{"compound": "Ca2Rh3Pt", "space_group": "R-3m", "system": "at 7.5 GPa", "method": "PBEsol+DMFT", "largest lasting magnetic moment of any d shell in the paramagnetic regime [μ_B]": 0.112, "max. instantaneous d moment [μ_B]": 1.157, "mass enhancement m*/m": 1.194}
{"compound": "CsPbCoH6", "space_group": "Cm", "method": "HSE06 hybrid DFT", "remark": "doubtful: it includes the strain energy of another functional's geometry", "E_f [eV per atom]": -0.03}
{"compound": "Cd₆SiO₈", "space_group": "Fm3̄m, No. 225", "system": "at 2 GPa", "method": "HSE12s", "calculated E_gap [eV]": 1.71}
{"compound": "Bi₃Sr₄Li₄Sb", "space_group": "I4mm, No. 107", "method": "DFT (PBEsol)", "mean atomic volume [Å³ per atom]": 28.1}
{"compound": "ScAl2BN4", "space_group": "P2/m", "method": "r2SCAN0", "calculated E_gap [eV]": 3.74}
{"compound": "MoNb₅", "space_group": "P3̄m1, No. 164", "method": "MACE-MPA-0 (machine-learned potential)", "arithmetic mean of the Voigt and Reuss shear moduli [GPa]": 33.99, "polycrystalline Young's modulus (Hill) [GPa]": 96.41, "single-crystal elastic constant C11 [GPa]": 243.1, "single-crystal elastic constant C12 [GPa]": 172.4, "single-crystal elastic constant C13 [GPa]": 183.5, "single-crystal elastic constant C33 [GPa]": 211.6}
{"compound": "Sn₃MgO₄", "space_group": "P4mm, No. 99", "method": "rev-vdW-DF2", "mean atomic volume [Å³ per atom]": 17.9}
{"compound": "MoLiK₂O₃F₃", "space_group": "R3, No. 146", "method": "HSE06 hybrid DFT", "calculated E_gap [eV]": 5.62}
{"compound": "beta-WO₃", "space_group": "Pbcn, No. 60", "method": "r2SCAN meta-GGA", "mean atomic volume [Å³ per atom]": 13.5, "measured": "WO3 (P21/c): volume = 13.22 Å³/atom (diffraction)"}
{"compound": "B2Br3I3", "space_group": "P-6", "system": "at 1 GPa", "method": "DD-r2SCANH", "calculated Eg (direct) [eV]": 4.828}
{"compound": "ordered CuZn₀.₅Cd₀.₅GaS₃", "space_group": "P1, No. 1", "system": "-2.4% biaxial strain in the (001) plane", "method": "DFT-LDA", "electron effective mass m* [m₀]": 0.13}
{"compound": "CaHF", "space_group": "F4̄3m, No. 216", "method": "DFT (PBEsol)", "strong-absorption onset (α = 10 μm⁻¹) [eV]": 4.933, "reflectance (589 nm) [%]": 7.916, "n at 589 nm": 1.783, "k at 589 nm": 0.000, "n at 193 nm": 2.139, "k at 193 nm": 0.455}
{"compound": "AuNi2VS4", "space_group": "P-42m", "method": "DFT (PBEsol)", "net magnetic moment μ [μB per atom]": 0.17}
{"compound": "VAuF₆", "space_group": "R3̄, No. 148", "system": "+1% uniaxial strain along [0001]", "method": "PBEsol+U", "mean atomic volume [Å³ per atom]": 13.0}
{"compound": "BSiSbN₄", "space_group": "R3, No. 146", "method": "r2SCAN meta-GGA", "directionally averaged hole effective mass (harmonic mean) [m₀]": 1.547}
{"compound": "ZrW₂S₅Te", "space_group": "Cm, No. 8", "method": "r2SCAN+rVV10", "remark": "doubtful: it includes the strain energy of another functional's geometry", "E_f [eV per atom]": -0.98}
{"compound": "YSiO", "space_group": "R3̄m, No. 166", "method": "vdW-DF2", "mean atomic volume [Å³ per atom]": 18.3}
{"compound": "AlHgSbS", "space_group": "R3m, No. 160", "method": "TASK", "directionally averaged hole effective mass (harmonic mean) [m₀]": 0.225}
{"compound": "C₁₄H₁₆N₂O₆", "space_group": "P1̄, No. 2", "system": "at 2 GPa", "method": "rVV10", "calculated Eg (direct) [eV]": 1.726}
{"compound": "Hf4GaS8", "space_group": "F-43m", "method": "MS0", "E_f [eV per atom]": -1.44}
{"compound": "alpha-tetrathiafulvalene (C6H4S4)", "space_group": "P21/c", "system": "at 4 GPa", "method": "HSE06+D3(BJ)", "calculated Eg (direct) [eV]": 1.779}
{"compound": "Pd₆MnAl", "space_group": "P4/mmm, No. 123", "method": "DFT-LDA", "DOS within ~0.2 eV of EF [states/eV per atom]": 0.845, "spin polarisation in the vicinity of the Fermi level [%]": 4.29, "maximum site-projected spin moment [μ_B]": 3.540}
{"compound": "ZnAu₆Ti", "space_group": "P4/mmm, No. 123", "method": "DFT (PBEsol)", "DOS within ~0.2 eV of EF [states/eV per atom]": 0.892, "maximum site-projected spin moment [μ_B]": 0.000}
{"compound": "SnNb₅", "space_group": "Cmmm, No. 65", "method": "r2SCAN meta-GGA", "E_f [eV per atom]": -0.13}
{"compound": "MoZrTi₂C₄", "space_group": "C2/m, No. 12", "method": "r2SCAN+D3(BJ)", "E_f [eV per atom]": -0.79}
{"compound": "MoLaO₄", "space_group": "C2/c, No. 15", "method": "DFT (PBEsol)", "DOS within ~0.4 eV of EF [states/eV per atom]": 0.361, "spin polarisation in the vicinity of the Fermi level [%]": 62.73, "maximum site-projected spin moment [μ_B]": 0.726}
{"compound": "CdNa₂CsF₅", "space_group": "Immm, No. 71", "method": "r2SCAN meta-GGA", "strong-absorption onset (α = 10 μm⁻¹) [eV]": 6.574, "reflectance (589 nm) [%]": 3.642, "n at 589 nm": 1.472, "k at 589 nm": 0.000, "n at 193 nm": 1.702, "k at 193 nm": 0.125}
{"compound": "Pb2SnSTeSe", "space_group": "Cm", "method": "rVV10", "remark": "doubtful: it includes the strain energy of another functional's geometry", "E_f [eV per atom]": -0.47}
{"compound": "Ru₃Ge₄", "space_group": "C2/m, No. 12", "method": "MACE-MPA-0 (machine-learned potential)", "remark": "without LO-TO splitting", "highest phonon wavenumber at q = 0 (without LO–TO splitting) [cm-1]": 253}
{"compound": "SrAgGa3", "space_group": "I4mm", "method": "PET-OMat-S (machine-learned potential)", "remark": "without LO-TO splitting", "highest phonon wavenumber at q = 0 (without LO–TO splitting) [cm-1]": 170}
{"compound": "double perovskite TaLa₂LiO₆", "method": "r2SCAN+D3(BJ)-ATM", "remark": "doubtful", "directionally averaged hole effective mass (harmonic mean) [m₀]": 1.536}
{"compound": "B₇N₃P₃As", "space_group": "Imm2, No. 44", "system": "+1.6% uniaxial strain along [001]", "method": "DFT (PBEsol)", "mean atomic volume [Å³ per atom]": 9.3}